Simulation summary

r2SCAN run on HgCsSb in R3m, rhombohedral finished: atomic volume = 43.0 Å³ per atom
r2SCAN+D3(BJ) run on HgNb2Cl6 in C2/m, monoclinic finished: atomic volume = 23.7 Å³ per atom
optB88-vdW run on SbPS in P1, triclinic finished: atomic volume = 27.6 Å³ per atom
LDA run on ZnAgPd2 in Fm-3m, cubic finished: atomic volume = 14.2 Å³ per atom
LDA run on beta-GaCo finished: atomic volume = 11.1 Å³ per atom; vs measured: volume = 11.92 Å³/atom (diffraction)
SevenNet-0 (machine-learned potential) run on Ca4H6BrCl in C2/m, monoclinic finished: atomic volume = 14.7 Å³ per atom
r2SCAN run on L21 Fe2MnSi, +1.6% biaxial strain in the (110) plane (remark: doubtful) finished: atomic volume = 11.1 Å³ per atom; vs measured: unstrained Fe2MnSi (Fm-3m): volume = 10.92 Å³/atom (diffraction)
SevenNet-0 (machine-learned potential) run on In2AuAg3Y6 in I4mm, tetragonal finished: atomic volume = 25.1 Å³ per atom
optB88-vdW run on Rh2La2Sb in Immm, orthorhombic finished: atomic volume = 23.5 Å³ per atom
PBEsol run on ZnRuBa2O6 in Fm-3m, cubic, +1% uniaxial strain along [111] (remark: not the ground state) finished: atomic volume = 12.9 Å³ per atom
MACE-MPA-0 (machine-learned potential) run on ordered CsCuTe0.25Se0.75 in Cm, monoclinic finished: atomic volume = 39.1 Å³ per atom
LDA run on Ta2In in I4/mmm finished: atomic volume = 18.4 Å³ per atom
PBEsol+D3 run on I4Br3F in Imm2, orthorhombic (remark: doubtful: it relaxed to a cell whose proportions differ from the given one's by over 8%) finished: atomic volume = 30.1 Å³ per atom
r2SCAN+SOC run on Ag3Y2Ba in P4/mmm, tetragonal finished: atomic volume = 26.6 Å³ per atom
MS-PBEl run on CsCl-type GaRh finished: atomic volume = 13.5 Å³ per atom; vs measured: volume = 13.55 Å³/atom (diffraction)
r2SCAN run on Ag2NiIr2 in R-3m, rhombohedral finished: atomic volume = 14.6 Å³ per atom